Within r²SCAN+rVV10, Bi2Cr5O18 (C2) is found to have an exfoliation energy of 17.4 meV/Å².
Ag5Ta4O12 (F-43m) was studied in DFT-r2SCAN, where its magnetic moment equals 0.00 μB per atom.
The (20-1) surface of Cs2GeCl4 (C2/m) was studied in r²SCAN+rVV10, where its ionization energy equals 5.82 eV.
Within DFT-r2SCAN, Ir2Cu3Ge2 (Ibam) is found to have a volume of 13.3 Å³ per atom.
Experimentally, FeGaO3 (R3c) has a bulk modulus of 223 GPa (powder, synchrotron X-ray diffraction in a diamond anvil cell). Within r²SCAN+U+rVV10, FeGaO3 (R-3) is found to have a bulk modulus of 230 GPa.
KPt2Hg4 (P4/mmm) was studied in DFT-r2SCAN, where its volume equals 24.6 Å³ per atom.
a (110)-oriented Rh2InGa surface (Fm-3m) was studied in DFT-r2SCAN (remark: on (110), with the saddle 0.50 eV below the gas), where its barrier to splitting gaseous H2 in r2SCAN equals 0 eV.
CaLaNi4Si4 (Cmmm) was studied in DFT-r2SCAN, where its computed band gap equals 0.00 eV.
Within DFT-r2SCAN, MnHf29N40 (Cm) is found to have a density of 10.47 g/cm³, an energy above competing phases of 53 meV/atom and a cohesive energy of 7.19 eV/atom.
Within DFT-r2SCAN, SrCaU2O8 (R-3m) is found to have a density of 7.65 g/cm³, an energy above competing phases of 5 meV/atom and a cohesive energy of 6.59 eV/atom.
Within DFT-r2SCAN, a (210)-oriented γ-TeO2 surface is found to have a surface energy of 0.40 J/m².
A Ni-on-Cu substitution in Cu2ZnSiTeSe3 (Cm) was studied in r²SCAN, against HSE06's band edges, where its defect's donor level, below the conduction-band bottom equals 0.92 eV, its defect's deepest level, from the nearer band edge equals 0.41 eV, its defect's acceptor level, above the valence-band top equals 1.31 eV, its defect's classical barrier to capture equals 1.40 eV and its peak energy of the acceptor's emission equals 0.81 eV.
Within DFT-HSE06, Hf2GeSiO8 (I-4m2) is found to have a computed band gap of 6.87 eV.
Within DFT-r2SCAN, YPaO4 (I4_1/amd) is found to have a density of 8.26 g/cm³, an energy above competing phases of -156 meV/atom and a cohesive energy of 7.64 eV/atom.
Within optB86b-vdW, ThPa2Te9 (P2_1/c) is found to have a volume of 33.7 Å³ per atom.
CsCuSiS3 (C222_1) was studied in r²SCAN+rVV10, where its magnetic moment equals 0.00 μB per atom.